Computed values

* (11-20) trigonal ordered ZnSe0.5Te0.5 surface (P3m1), 8.4 Å slab: HSE06@PBE ionization potential 6.0 eV
* orthorhombic Ca2GaSn (Amm2), v(Ga)^{×}, 28-atom simulation cell, with respect to the elemental phases: PET-OMat-S (machine-learned potential) defect formation energy 1.2 eV
* muriate of potash, (110)-oriented film, slab thickness of about 9 Å: PBEsol lattice constant a 4.396 Å, lattice constant b 6.217 Å, mean distance to the nearest neighbour 3.027 Å, height between the outermost atoms 6.551 Å
* CoCu4 (C2/m): PBEsol volume 11 Å³ per atom
* monoclinic ordered Zr0.4Ti0.6N (C2/m): PBE density of states within about 0.4 eV of the Fermi level 0.416 states/eV per atom
* (100) tetragonal lutetium nickel borocarbide surface (I4/mmm), 3.5 Å slab: PBE mean distance to the nearest neighbour 1.806 Å, distance between the film's outermost nuclei 2.025 Å, shortest distance between two atoms 1.477 Å
* WNbSe2Te2 (P3m1), neutral W-on-Nb antisite, 24-atom cell, from the pure elements: r2SCAN+rVV10 (remark: doubtful: it includes the strain energy of another functional's geometry) defect formation energy 1.0 eV
* (101) tetragonal Cu2TlSe2 surface (I4/mmm), 3.7 Å slab: PET-MAD-S 1.6 (machine-learned potential) surface energy 0.4 J/m²
* (010) orthorhombic calcium magnesium silicide surface (Pnma), 11.0 Å slab: PBEsol+D3(BJ) electron affinity 3.3 eV
* IrNiSi2 (Pmn21): MACE-MPA-0 (machine-learned potential) volume 13 Å³ per atom
* tetragonal PbSnO2 (P4mm), two-dimensional crystal, number of layers: 3: LDA cleavage energy 0.8 J/m²
* (100) tetragonal Ga2InPAs2 surface (I-4m2), 8.1 Å slab: r2SCAN+D3(BJ) (remark: doubtful: it includes the strain energy of another functional's geometry) surface energy 0.8 J/m²
* orthorhombic TaNbO5 (Pmm2), v(Nb)^{×}, 28-atom simulation cell, with respect to the elemental phases: PBE defect formation energy 12.7 eV
* (100) orthorhombic TiRuO4 surface (Cmmm), 12.9 Å slab: PBEsol mean distance to the nearest neighbour 1.897 Å, distance between the film's outermost nuclei 12.28 Å, shortest distance between two atoms 1.835 Å
* ZrSe3 (P21/m), sheet, 1 layer: r2SCAN+D3(BJ) energy of formation -1.2 eV per atom
* Ru2PtNi (C2/m): PBE volume 14 Å³ per atom
* (010) orthorhombic ordered Mg0.5Zn0.5O surface (Cmmm), 11.8 Å slab: PET-OMAD-S (machine-learned potential) surface energy 3.2 J/m²
* tetragonal Ta5As4 (I4/m): PBEsol density of states within about 0.4 eV of the Fermi level 0.354 states/eV per atom
* wolframite-type ScNbO4 (P2/c): PBE mean distance from Nb to its 6 nearest neighbours 2.020 Å
* SnO2 (I-4), (100) surface, 10.0 Å film: r2SCAN electron affinity 6.1 eV [experiment: SnO2 (phase not stated): electron affinity 4.3 eV (conduction band minimum relative to vacuum)]
* monoclinic ZrSnS4 (P2/m), As(S) (next to 1 Sn and 2 Zr), substituted fraction x = 1/16: rev-vdW-DF2 (remark: doubtful: the result may have an error that comes from the set-up or the analysis) mean distance from the doped site to its 3 nearest neighbours 2.875 Å
* (110) cubic PtNiSi surface (F-43m), 5.9 Å slab: PBE (remark: doubtful) density of states within about 0.2 eV of the Fermi level 0.273 states/eV per atom
* trigonal GeSi5 (P3m1), In(Si) (site 4 of 10), x_In = 10%: HSE06 (remark: doubtful) net spin moment of the cell 0.000 μB, largest spin moment on one atom 0.000 μB
* rhombohedral NaCrSe2 (R-3m): PBE largest spin moment on one atom 3.011 μB [experiment: ordered moment 2.3 μB (for Cr, neutron diffraction)]
* LiGaSe2 (I-42d): PBEsol energy of formation -0.9 eV per atom
* orthorhombic ordered Ta0.5Nb0.5N (Cmc21), Mo(Ta), substituted fraction x = 1/8: r2SCAN substitution energy 1.5 eV
* Si3CGe2 (P3m1), (11-20) surface, 9.1 Å film: LDA (remark: doubtful) work function 4.6 eV
* hexagonal titanium monocarbide (P63/mmc), v(Ti)^{×}, 32-site supercell: PBE density of states within about 0.4 eV of the Fermi level 0.255 states/eV per atom
* (11-20) rhombohedral ScInO3 surface (R3c), 8.1 Å slab: PBEsol electron affinity 4.5 eV
* (10-10) hexagonal cadmium(II) sulfide surface, 10.9 Å slab: PBE electron affinity 4.5 eV [experiment: CdS (P63mc): electron affinity 4.66 eV (photoemission ionisation energy minus band gap)]
* Ti3Co3Ge2Si (P-6): PBE density of states within about 0.4 eV of the Fermi level 0.749 states/eV per atom
* monoclinic NbMoS4 (Cm), two-dimensional crystal, 1 ML: r2SCAN density of states within about 0.2 eV of the Fermi level 0.438 states/eV per atom